AlNbO₄ (space group I4₁md) was studied in AM05 (remark: without LO-TO splitting), where its highest zone-center phonon frequency equals 852 cm⁻¹. Within PBEsol, Ag₂CuGeS₄ (space group I-4) (at the lattice parameters of Ag₂CuSiS₄) is found to have a calculated band gap of 0.00 eV. ordered In₀.₂₅Ga₀.₅Al₀.₂₅P (space group P-4m2) was studied in PBEsol, where its volume equals 21.4 Å³ per atom. TiSnTe₄ (space group P3m1) (+1.5% biaxial strain in (0001), no Poisson relaxation) was studied in HSE06, where its calculated band gap equals 0.00 eV. PbHg2ZnTe4 (space group Pmm2) was studied in mBEEF, where its volume equals 36.0 Å³ per atom. Within r2SCAN, Sr₃Al₂As₄ (space group C2/c) (at 1.5 gigapascals) is found to have a static dielectric constant of 14.8. ordered In₀.₂Ga₀.₈As₀.₈Sb₀.₂ (space group Cm) was studied in PET-OMAD-S (machine-learned potential), where its elastic Debye temperature equals 273.6 K. Ga₅N₂PAs₂ (space group R3m) was studied in PET-OMAD-S (machine-learned potential), where its formation energy equals -0.17 eV per atom. When BaWO4 (I41/a) is measured, the highest zone-centre phonon is 926 cm⁻¹ (scheelite, single crystal, 300 K, Raman scattering). scheelite-type BaWO₄ (space group I4₁/a) (relaxed from C2/c) was studied in r2SCAN (remark: without LO-TO splitting), where its highest zone-center phonon frequency equals 934 cm⁻¹. Within revPBE0, ordered Mg₀.₇₅Hg₀.₂₅O (space group P-6m2) is found to have a calculated smallest direct gap of 1.815 eV. Within PET-OMat-S (machine-learned potential), ordered AlTe₀.₅S₀.₅ (space group R3m) (at the lattice parameters of Ga₂TeS) (remark: without LO-TO splitting) is found to have a highest zone-center phonon frequency of 310 cm⁻¹. GaSbTa₂O₈ (space group P2) was studied in HSE06+BSE, where its refractive index at 589 nm with excitons equals 2.526.